Simulation summary

[DFT-r2SCAN] NiCo6Ag (P4/mmm, no. 123), at 9 GPa: change in volume = -4.540 %
[TM] Pb3Sb2O8 (C2/m, no. 12): electron effective mass = 0.41 electron masses
[r2SCAN-L] ScPt5In2 (I4/mmm, no. 139), -1.5% (001) biaxial strain: calculated band gap = 0.00 eV
[GW (G0W0@PBEsol)] SnPtS4 (P3m1, no. 156), -1% (0001) biaxial strain: calculated smallest direct gap = 2.145 eV
[DFT (LDA)] Sn3Si2C3 (Fmm2, no. 42), in the Ge3Si2C3 lattice: density of states within about 0.2 eV of the Fermi level = 0.103 states/eV per atom
[PBEsol+D3(BJ)] C32H34N2O2S2 (P-1), at 4.5 GPa: volume = 7.1 Å³ per atom; vs lab value: C32H34N2O2S2 (P-1) at ambient pressure: volume = 9.44 Å³/atom (173 K, diffraction)
[HISS] Ag4SnSiS6 (Cm, no. 8): calculated band gap = 1.49 eV
[DFT-r2SCAN] Zr2CrWTa4C8 (P-1, no. 2), +3% (001) biaxial strain: longest distance from Ta to its first shell of neighbours = 2.332 Å, strain normal to the (001) plane = -1.612 %